Q: What does HSE06 give for Cs2PoSe3 (Cm)?
A: The calculated electronic band gap is 2.20 eV.

Q: What does HSE06 give for orthorhombic sodium tetrafluoroaluminate (Pnc2, no. 30)?
A: The calculated electronic band gap is 9.21 eV.

Q: What does HSE06 give for tetragonal potassium lanthanum fluoride (P4/mmm, no. 123)?
A: The calculated electronic band gap is 9.00 eV.

Q: What does DD-r²SCANH with spin-orbit coupling give for orthorhombic Cs<sub>2</sub>CaSnO<sub>4</sub> (Pnma, no. 62)?
A: The calculated electronic band gap is 5.97 eV.

Task: estimate the HSE06 result for tetragonal SrMgSi (P4/nmm, no. 129).
Answer: calculated electronic band gap 0.00 eV

Task: estimate the DD-r²SCANH with spin-orbit coupling result for 2H-lead iodide.
Answer: calculated electronic band gap 2.53 eV
In the lab, it shows a band gap of 2.3 eV.

Q: What does r²SCANh give for rhombohedral Tl<sub>2</sub>BaO<sub>2</sub> (R-3m, no. 166)?
A: The calculated electronic band gap is 2.51 eV.

Task: estimate the GW (G0W0@r²SCAN) result for Ag2Nb4O11 (Cmm2).
Answer: calculated electronic band gap 3.17 eV
In experiments on Ag2Nb4O11 (R3c), the band gap is 3.1 eV.